crystal; space group; measured; theory; remark; result
zinc-blende GaAs; F-43m, no. 216; thermal conductivity = 46 W/(m K) (typical value), thermal conductivity = 0.455 W/(cm K); HSE06; -; "κph(300 K) along a from HSE06 Boltzmann transport calculations 45.05 W/m-K; b-axis lattice thermal conductivity at 300 K (HSE06, phonon BTE) 45.05 W/m-K; c-axis lattice thermal conductivity at 300 K from the Boltzmann transport equation with HSE06 45.05 W/m-K; phonon MFP at 50% of cumulative κL at 300 K from the HSE06 Boltzmann transport equation 213.4 nm; average isotopically pure lattice thermal conductivity at 300 K (BTE, HSE06) 46.09 W/m-K; fractional four-phonon scattering rate Γ4/Γ_tot of heat-carrying phonons at 300 K from the HSE06 Boltzmann transport equation (BTE) 10.0 %"
ScCrTeO6; P-31c, no. 163; -; HSE06; without scattering by spins; "κph(300 K) along a from HSE06 Boltzmann transport calculations 15.17 W/m-K; b-axis lattice thermal conductivity at 300 K (HSE06, phonon BTE) 15.17 W/m-K; c-axis lattice thermal conductivity at 300 K from the Boltzmann transport equation with HSE06 10.52 W/m-K; average isotopically pure lattice thermal conductivity at 300 K (BTE, HSE06) 13.85 W/m-K; HSE06 BTE lattice thermal conductivity κL in the best-conducting direction at 300 K 15.17 W/m-K"
TlCuHfSe3; Cmcm, no. 63; -; HSE06; -; "κph(300 K) along a from HSE06 Boltzmann transport calculations 1.13 W/m-K; b-axis lattice thermal conductivity at 300 K (HSE06, phonon BTE) 0.25 W/m-K; c-axis lattice thermal conductivity at 300 K from the Boltzmann transport equation with HSE06 0.89 W/m-K; phonon MFP at 50% of cumulative κL at 300 K from the HSE06 Boltzmann transport equation 3.0 nm; average isotopically pure lattice thermal conductivity at 300 K (BTE, HSE06) 0.76 W/m-K; fractional four-phonon scattering rate Γ4/Γ_tot of heat-carrying phonons at 300 K from the HSE06 Boltzmann transport equation (BTE) 22.4 %"
Mg3ZnS4; P-43m, no. 215; -; HSE06; -; "κph(300 K) along a from HSE06 Boltzmann transport calculations 17.81 W/m-K; b-axis lattice thermal conductivity at 300 K (HSE06, phonon BTE) 17.81 W/m-K; c-axis lattice thermal conductivity at 300 K from the Boltzmann transport equation with HSE06 17.81 W/m-K; phonon MFP at 50% of cumulative κL at 300 K from the HSE06 Boltzmann transport equation 73.2 nm; average isotopically pure lattice thermal conductivity at 300 K (BTE, HSE06) 18.76 W/m-K; fractional four-phonon scattering rate Γ4/Γ_tot of heat-carrying phonons at 300 K from the HSE06 Boltzmann transport equation (BTE) 8.9 %"
GdBiTe3; R3m; -; HSE06+D3; without scattering by spins; "κph(300 K) along a from HSE06 Boltzmann transport calculations 3.17 W/m-K; b-axis lattice thermal conductivity at 300 K (HSE06, phonon BTE) 3.17 W/m-K; c-axis lattice thermal conductivity at 300 K from the Boltzmann transport equation with HSE06 1.85 W/m-K; HSE06 BTE lattice thermal conductivity κL in the best-conducting direction at 300 K 3.17 W/m-K; average isotopically pure lattice thermal conductivity at 300 K (BTE, HSE06) 2.76 W/m-K"
Y3AlO6; Cmc21; -; HSE06; -; "κph(300 K) along a from HSE06 Boltzmann transport calculations 4.58 W/m-K; b-axis lattice thermal conductivity at 300 K (HSE06, phonon BTE) 3.22 W/m-K; c-axis lattice thermal conductivity at 300 K from the Boltzmann transport equation with HSE06 5.88 W/m-K; phonon MFP at 50% of cumulative κL at 300 K from the HSE06 Boltzmann transport equation 35.8 nm; average isotopically pure lattice thermal conductivity at 300 K (BTE, HSE06) 4.56 W/m-K; fractional four-phonon scattering rate Γ4/Γ_tot of heat-carrying phonons at 300 K from the HSE06 Boltzmann transport equation (BTE) 6.9 %"
CuGeAsSe; R3m; -; HSE06; "without scattering by electrons; metallic, and in good metals electrons carry most of the heat; the lattice part leaves out scattering by electrons, so may be too high"; "κph(300 K) along a from HSE06 Boltzmann transport calculations 13.09 W/m-K; b-axis lattice thermal conductivity at 300 K (HSE06, phonon BTE) 13.09 W/m-K; c-axis lattice thermal conductivity at 300 K from the Boltzmann transport equation with HSE06 9.54 W/m-K; average isotopically pure lattice thermal conductivity at 300 K (BTE, HSE06) 12.16 W/m-K; HSE06 BTE lattice thermal conductivity κL in the best-conducting direction at 300 K 13.09 W/m-K"
Sc2GeTe4; C2/m, no. 12; -; HSE06; -; "κph(300 K) along a from HSE06 Boltzmann transport calculations 0.78 W/m-K; b-axis lattice thermal conductivity at 300 K (HSE06, phonon BTE) 1.04 W/m-K; c-axis lattice thermal conductivity at 300 K from the Boltzmann transport equation with HSE06 0.84 W/m-K; phonon MFP at 50% of cumulative κL at 300 K from the HSE06 Boltzmann transport equation 7.9 nm; average isotopically pure lattice thermal conductivity at 300 K (BTE, HSE06) 0.89 W/m-K; 4ph share of heat-carrying phonon scattering at T = 300 K in HSE06 16.25 %"
BaNb2O6; Pbam; -; HSE06; -; "κph(300 K) along a from HSE06 Boltzmann transport calculations 6.31 W/m-K; b-axis lattice thermal conductivity at 300 K (HSE06, phonon BTE) 1.71 W/m-K; c-axis lattice thermal conductivity at 300 K from the Boltzmann transport equation with HSE06 1.55 W/m-K; phonon MFP at 50% of cumulative κL at 300 K from the HSE06 Boltzmann transport equation 3.6 nm; average isotopically pure lattice thermal conductivity at 300 K (BTE, HSE06) 3.19 W/m-K; fractional four-phonon scattering rate Γ4/Γ_tot of heat-carrying phonons at 300 K from the HSE06 Boltzmann transport equation (BTE) 9.8 %"
Ba3Lu4O9; R3, no. 146; -; HSE06; -; "κph(300 K) along a from HSE06 Boltzmann transport calculations 1.41 W/m-K; b-axis lattice thermal conductivity at 300 K (HSE06, phonon BTE) 1.41 W/m-K; c-axis lattice thermal conductivity at 300 K from the Boltzmann transport equation with HSE06 1.64 W/m-K; phonon MFP at 50% of cumulative κL at 300 K from the HSE06 Boltzmann transport equation 6.9 nm; average isotopically pure lattice thermal conductivity at 300 K (BTE, HSE06) 1.49 W/m-K; fractional four-phonon scattering rate Γ4/Γ_tot of heat-carrying phonons at 300 K from the HSE06 Boltzmann transport equation (BTE) 10.6 %"
Ca2VN3; C2/c, no. 15; -; HSE06; -; "κph(300 K) along a from HSE06 Boltzmann transport calculations 3.33 W/m-K; b-axis lattice thermal conductivity at 300 K (HSE06, phonon BTE) 2.99 W/m-K; c-axis lattice thermal conductivity at 300 K from the Boltzmann transport equation with HSE06 3.13 W/m-K; phonon MFP at 50% of cumulative κL at 300 K from the HSE06 Boltzmann transport equation 11.6 nm; average isotopically pure lattice thermal conductivity at 300 K (BTE, HSE06) 3.16 W/m-K; fractional four-phonon scattering rate Γ4/Γ_tot of heat-carrying phonons at 300 K from the HSE06 Boltzmann transport equation (BTE) 8.7 %"
InAl3As4; P-43m, no. 215; -; HSE06; -; "κph(300 K) along a from HSE06 Boltzmann transport calculations 31.37 W/m-K; b-axis lattice thermal conductivity at 300 K (HSE06, phonon BTE) 31.37 W/m-K; c-axis lattice thermal conductivity at 300 K from the Boltzmann transport equation with HSE06 31.37 W/m-K; phonon MFP at 50% of cumulative κL at 300 K from the HSE06 Boltzmann transport equation 291.6 nm; average isotopically pure lattice thermal conductivity at 300 K (BTE, HSE06) 31.46 W/m-K; fractional four-phonon scattering rate Γ4/Γ_tot of heat-carrying phonons at 300 K from the HSE06 Boltzmann transport equation (BTE) 12.2 %"
monoclinic ZnWO4; -; thermal conductivity = 4.54 W/(m K) (along c, 300 K, steady-state longitudinal heat flow); HSE06; -; "κph(300 K) along a from HSE06 Boltzmann transport calculations 3.58 W/m-K; b-axis lattice thermal conductivity at 300 K (HSE06, phonon BTE) 1.94 W/m-K; c-axis lattice thermal conductivity at 300 K from the Boltzmann transport equation with HSE06 5.44 W/m-K; phonon MFP at 50% of cumulative κL at 300 K from the HSE06 Boltzmann transport equation 8.2 nm; average isotopically pure lattice thermal conductivity at 300 K (BTE, HSE06) 3.67 W/m-K; fractional four-phonon scattering rate Γ4/Γ_tot of heat-carrying phonons at 300 K from the HSE06 Boltzmann transport equation (BTE) 11.2 %"
Sr4SbAsO; I4mm, no. 107; -; HSE06; -; "κph(300 K) along a from HSE06 Boltzmann transport calculations 2.11 W/m-K; b-axis lattice thermal conductivity at 300 K (HSE06, phonon BTE) 2.11 W/m-K; c-axis lattice thermal conductivity at 300 K from the Boltzmann transport equation with HSE06 1.42 W/m-K; phonon MFP at 50% of cumulative κL at 300 K from the HSE06 Boltzmann transport equation 20.6 nm; average isotopically pure lattice thermal conductivity at 300 K (BTE, HSE06) 1.89 W/m-K; fractional four-phonon scattering rate Γ4/Γ_tot of heat-carrying phonons at 300 K from the HSE06 Boltzmann transport equation (BTE) 12.0 %"
Lu2HgO4; C2/m, no. 12; -; HSE06; -; "κph(300 K) along a from HSE06 Boltzmann transport calculations 3.90 W/m-K; b-axis lattice thermal conductivity at 300 K (HSE06, phonon BTE) 3.25 W/m-K; c-axis lattice thermal conductivity at 300 K from the Boltzmann transport equation with HSE06 3.46 W/m-K; phonon MFP at 50% of cumulative κL at 300 K from the HSE06 Boltzmann transport equation 26.9 nm; average isotopically pure lattice thermal conductivity at 300 K (BTE, HSE06) 3.35 W/m-K; fractional four-phonon scattering rate Γ4/Γ_tot of heat-carrying phonons at 300 K from the HSE06 Boltzmann transport equation (BTE) 17.9 %"
rhombohedral NdAl3(BO3)4; -; -; HSE06; -; "κph(300 K) along a from HSE06 Boltzmann transport calculations 9.53 W/m-K; b-axis lattice thermal conductivity at 300 K (HSE06, phonon BTE) 9.53 W/m-K; c-axis lattice thermal conductivity at 300 K from the Boltzmann transport equation with HSE06 9.01 W/m-K; phonon MFP at 50% of cumulative κL at 300 K from the HSE06 Boltzmann transport equation 21.4 nm; average isotopically pure lattice thermal conductivity at 300 K (BTE, HSE06) 9.51 W/m-K; fractional four-phonon scattering rate Γ4/Γ_tot of heat-carrying phonons at 300 K from the HSE06 Boltzmann transport equation (BTE) 9.5 %"
CdZn3S4; P3m1, no. 156; -; HSE06; -; "κph(300 K) along a from HSE06 Boltzmann transport calculations 14.38 W/m-K; b-axis lattice thermal conductivity at 300 K (HSE06, phonon BTE) 14.38 W/m-K; c-axis lattice thermal conductivity at 300 K from the Boltzmann transport equation with HSE06 11.24 W/m-K; phonon MFP at 50% of cumulative κL at 300 K from the HSE06 Boltzmann transport equation 190.5 nm; average isotopically pure lattice thermal conductivity at 300 K (BTE, HSE06) 14.00 W/m-K; fractional four-phonon scattering rate Γ4/Γ_tot of heat-carrying phonons at 300 K from the HSE06 Boltzmann transport equation (BTE) 18.7 %"
MoO(PO4); Cc; -; HSE06; without scattering by spins; "κph(300 K) along a from HSE06 Boltzmann transport calculations 6.61 W/m-K; b-axis lattice thermal conductivity at 300 K (HSE06, phonon BTE) 2.98 W/m-K; c-axis lattice thermal conductivity at 300 K from the Boltzmann transport equation with HSE06 5.62 W/m-K; average isotopically pure lattice thermal conductivity at 300 K (BTE, HSE06) 4.48 W/m-K; HSE06 BTE lattice thermal conductivity κL in the best-conducting direction at 300 K 7.31 W/m-K"
Sr6GaN5; P6_3/mcm, no. 193; -; HSE06; -; "κph(300 K) along a from HSE06 Boltzmann transport calculations 2.95 W/m-K; b-axis lattice thermal conductivity at 300 K (HSE06, phonon BTE) 2.95 W/m-K; c-axis lattice thermal conductivity at 300 K from the Boltzmann transport equation with HSE06 4.23 W/m-K; phonon MFP at 50% of cumulative κL at 300 K from the HSE06 Boltzmann transport equation 22.4 nm; average isotopically pure lattice thermal conductivity at 300 K (BTE, HSE06) 3.38 W/m-K; fractional four-phonon scattering rate Γ4/Γ_tot of heat-carrying phonons at 300 K from the HSE06 Boltzmann transport equation (BTE) 9.9 %"
MnFeGaO4; Imma; -; HSE06; without scattering by spins; "κph(300 K) along a from HSE06 Boltzmann transport calculations 14.37 W/m-K; b-axis lattice thermal conductivity at 300 K (HSE06, phonon BTE) 14.69 W/m-K; c-axis lattice thermal conductivity at 300 K from the Boltzmann transport equation with HSE06 15.09 W/m-K; average isotopically pure lattice thermal conductivity at 300 K (BTE, HSE06) 14.76 W/m-K; HSE06 BTE lattice thermal conductivity κL in the best-conducting direction at 300 K 15.09 W/m-K"
MnGa2Se4; I-42m, no. 121; -; HSE06; without scattering by spins; "κph(300 K) along a from HSE06 Boltzmann transport calculations 10.40 W/m-K; b-axis lattice thermal conductivity at 300 K (HSE06, phonon BTE) 10.40 W/m-K; c-axis lattice thermal conductivity at 300 K from the Boltzmann transport equation with HSE06 5.91 W/m-K; average isotopically pure lattice thermal conductivity at 300 K (BTE, HSE06) 9.10 W/m-K; HSE06 BTE lattice thermal conductivity κL in the best-conducting direction at 300 K 10.40 W/m-K"
Ba4ZrO6; R-3c, no. 167; -; HSE06; -; "κph(300 K) along a from HSE06 Boltzmann transport calculations 1.49 W/m-K; b-axis lattice thermal conductivity at 300 K (HSE06, phonon BTE) 1.49 W/m-K; c-axis lattice thermal conductivity at 300 K from the Boltzmann transport equation with HSE06 2.42 W/m-K; phonon MFP at 50% of cumulative κL at 300 K from the HSE06 Boltzmann transport equation 6.8 nm; average isotopically pure lattice thermal conductivity at 300 K (BTE, HSE06) 1.80 W/m-K; fractional four-phonon scattering rate Γ4/Γ_tot of heat-carrying phonons at 300 K from the HSE06 Boltzmann transport equation (BTE) 11.8 %"
AgCd2AlS4; I-42m, no. 121; -; HSE06; -; "κph(300 K) along a from HSE06 Boltzmann transport calculations 2.92 W/m-K; b-axis lattice thermal conductivity at 300 K (HSE06, phonon BTE) 2.92 W/m-K; c-axis lattice thermal conductivity at 300 K from the Boltzmann transport equation with HSE06 2.74 W/m-K; phonon MFP at 50% of cumulative κL at 300 K from the HSE06 Boltzmann transport equation 116.2 nm; average isotopically pure lattice thermal conductivity at 300 K (BTE, HSE06) 2.87 W/m-K; fractional four-phonon scattering rate Γ4/Γ_tot of heat-carrying phonons at 300 K from the HSE06 Boltzmann transport equation (BTE) 25.5 %"
Mg2NbN3; C2/c; -; HSE06; -; "κph(300 K) along a from HSE06 Boltzmann transport calculations 27.28 W/m-K; b-axis lattice thermal conductivity at 300 K (HSE06, phonon BTE) 13.42 W/m-K; c-axis lattice thermal conductivity at 300 K from the Boltzmann transport equation with HSE06 26.89 W/m-K; phonon MFP at 50% of cumulative κL at 300 K from the HSE06 Boltzmann transport equation 108.1 nm; average isotopically pure lattice thermal conductivity at 300 K (BTE, HSE06) 20.00 W/m-K; fractional four-phonon scattering rate Γ4/Γ_tot of heat-carrying phonons at 300 K from the HSE06 Boltzmann transport equation (BTE) 4.3 %"